Sr2MgH6 (P-3m1), under uniaxial strain of -1% in the [11-20] direction by TASK → computed smallest valence-to-conduction band gap at the same k-point 4.965 eV
HgZn2Te3 (Imm2) by MN15 → computed smallest valence-to-conduction band gap at the same k-point 2.242 eV
BaAg2SiO3Se (Cmm2), (100) plane strained biaxially by +1% by revPBE0 → computed smallest valence-to-conduction band gap at the same k-point 2.361 eV
Pb5STe2Se2 (Imm2), under uniaxial strain of +1.5% in the [010] direction by HSE06 → computed smallest valence-to-conduction band gap at the same k-point 0.837 eV
C10H6Tl2F4N4 (C2/m) by SCAN0 → computed smallest valence-to-conduction band gap at the same k-point 3.834 eV
ZrS3 (Cmcm), +1.5% strain along the [001] axis, no transverse cell relaxation by HSE06+D3 → computed smallest valence-to-conduction band gap at the same k-point 1.978 eV, directionally averaged hole effective mass (harmonic mean) 0.985 m₀, E_strain 2.063 meV per atom, stress along the uniaxial loading direction (positive for tension) 2.158 GPa [experiment: unstrained ZrS3 (P21/m): hole mass 0.49 m_e (along a, nano-ARPES); unstrained ZrS3 (ZrSe3 type, P21/m): smallest direct gap 2.57 eV (single crystal, E perpendicular to b, optical absorption)]
orthorhombic BaSi2 (Pnma), at 2 GPa by rMS-RPBEl → computed smallest valence-to-conduction band gap at the same k-point 1.058 eV [experiment: BaSi2 (Pnma): smallest direct gap 1.39 eV (film, 500 nm, 295 K, direct absorption edge from photocurrent spectrum)]
C10H5Cl2NO2 (P-1), at 2 GPa by HSE06+D3 → computed smallest valence-to-conduction band gap at the same k-point 3.727 eV